{"formula": "Ru3Al2Ti", "sg": "P4/mmm, #123", "xc": "r²SCAN", "density [g/cm³]": 8.193, "average nearest-neighbor distance [Å]": 2.604, "unit-cell edge length a [Å]": 3.027, "unit-cell parameter c [Å]": 8.958, "mean Al-site bond distance (CN = 14) [Å]": 2.777}
{"formula": "Na4I3Br", "sg": "Pm-3m", "xc": "PBEsol", "density [g/cm³]": 3.654, "average nearest-neighbor distance [Å]": 3.155, "unit-cell edge length a [Å]": 6.309, "mean separation ⟨d⟩ between iodine and its 6 closest neighbors [Å]": 3.155, "mean separation ⟨d⟩ between bromine and its 6 closest neighbors [Å]": 3.155}
{"formula": "Ti2AgAl", "sg": "I4/mmm", "xc": "PBEsol", "density [g/cm³]": 5.974, "average nearest-neighbor distance [Å]": 2.781, "unit-cell edge length a [Å]": 3.934, "unit-cell parameter c [Å]": 8.284, "mean Ag-site bond distance (CN = 12) [Å]": 2.831}
{"formula": "HfTaC2", "sg": "P-3m1, #164", "xc": "PBEsol", "density [g/cm³]": 13.06, "average nearest-neighbor distance [Å]": 2.285, "unit-cell edge length a [Å]": 3.174, "unit-cell parameter c [Å]": 5.586, "mean Hf-site bond distance (CN = 6) [Å]": 2.343, "measured": "Ta0.5Hf0.5C (alloy, rock salt, Fm-3m): density = 13.6 g/cm³ (X-ray diffraction)"}
{"formula": "half-Heusler BiNiLu", "xc": "PBEsol", "density [g/cm³]": 11.70, "average nearest-neighbor distance [Å]": 2.732, "unit-cell edge length a [Å]": 6.310, "mean Lu-site bond distance (CN = 4) [Å]": 2.732, "measured": "a = 6.34 Å (half-Heusler (MgAgAs type), single crystal, X-ray diffraction)"}
{"formula": "VNb2N3", "sg": "P-6m2", "xc": "PBEsol", "density [g/cm³]": 7.763, "average nearest-neighbor distance [Å]": 2.148, "unit-cell edge length a [Å]": 2.873, "unit-cell parameter c [Å]": 8.339, "mean V-site bond distance (CN = 6) [Å]": 2.098}
{"formula": "Ga2AgTi", "sg": "I-4m2, #119", "xc": "PBEsol", "density [g/cm³]": 7.707, "average nearest-neighbor distance [Å]": 2.720, "unit-cell edge length a [Å]": 3.846, "unit-cell parameter c [Å]": 8.599, "mean Ga-site bond distance (CN = 12) [Å]": 2.829}
{"formula": "K4H3F", "sg": "Pm-3m, #221", "xc": "PBEsol", "density [g/cm³]": 1.806, "average nearest-neighbor distance [Å]": 2.737, "unit-cell edge length a [Å]": 5.474, "mean separation ⟨d⟩ between fluorine and its 6 closest neighbors [Å]": 2.737, "mean separation ⟨d⟩ between hydrogen and its 6 closest neighbors [Å]": 2.737}